* NiTi7 (space group #229): PBEsol density of states within about 0.2 eV of the Fermi level 1.987 states/eV per atom, shear modulus (Hill average) 27.12 GPa, Young's modulus (Hill average) 75.80 GPa, elastic constant C11 141.8 GPa, elastic constant C12 114.1 GPa, elastic constant C44 42.36 GPa
* Al2In3N2As3 (space group #160), biaxially strained by +2.4% in the (0001) plane: HSE06 density of states within about 0.2 eV of the Fermi level 0.044 states/eV per atom
* Mn3NbTe4 (space group #215): r2SCAN density of states within about 0.2 eV of the Fermi level 0.628 states/eV per atom, spin polarisation near the Fermi level -100 %, largest spin moment on one atom 4.146 μB
* SnHf2 (space group #140): PBEsol (remark: doubtful) density of states within about 0.2 eV of the Fermi level 0.343 states/eV per atom
* TaN (space group #194), at a pressure of 1.5 GPa: WC density of states within about 0.2 eV of the Fermi level 0.258 states/eV per atom, mean Fermi velocity 4.845 10⁵ m/s
* Sc4Pd2AgIn (space group R-3m), -0.5% biaxial strain in the (11-20) plane: r2SCAN density of states within about 0.2 eV of the Fermi level 0.627 states/eV per atom, energy relative to the unstrained cell 0.499 meV/atom, mean in-plane stress, positive in tension -0.733 GPa
* ordered Ga2Se0.5Te2.5 (space group #44): PBEsol density of states within about 0.2 eV of the Fermi level 0.452 states/eV per atom
* In3Pt2 (space group #164): SOGGA density of states within about 0.2 eV of the Fermi level 0.251 states/eV per atom
* Fe3Ta2Zr (space group #123), biaxially strained by +1.2% in the (001) plane: SCAN density of states within about 0.2 eV of the Fermi level 0.595 states/eV per atom, spin polarisation near the Fermi level 53.78 %, largest spin moment on one atom 1.331 μB
* D019 Fe3Ge (space group P63/mmc): r2SCAN density of states within about 0.2 eV of the Fermi level 0.537 states/eV per atom, spin polarisation near the Fermi level -14.16 %, largest spin moment on one atom 2.483 μB [lab value: ordered moment 2 μB (hexagonal kagome, Mn3Sn type, for Fe)]
* Cu8Ge (space group #139), biaxially strained by -0.5% in the (001) plane: PBEsol density of states within about 0.2 eV of the Fermi level 0.285 states/eV per atom, energy relative to the unstrained cell 0.324 meV/atom, mean in-plane stress, positive in tension -0.828 GPa
* Ti3SiB (space group #63), at a pressure of 2 GPa: r2SCAN density of states within about 0.2 eV of the Fermi level 0.636 states/eV per atom
* GaAlFeTa6 (space group #174), +0.5% uniaxial deformation along [0001]: BEEF-vdW density of states within about 0.2 eV of the Fermi level 0.595 states/eV per atom
* CuMoHf6 (space group #47): LDA density of states within about 0.2 eV of the Fermi level 1.063 states/eV per atom
* GaIn2Zn2Ge (space group #1), biaxially strained by +1.6% in the (001) plane: MS-B86bl density of states within about 0.2 eV of the Fermi level 0.336 states/eV per atom
* Sn2TaSSe5 (space group #156), biaxially strained by -2.25% in the (0001) plane: HSE06+D3(BJ) density of states within about 0.2 eV of the Fermi level 0.185 states/eV per atom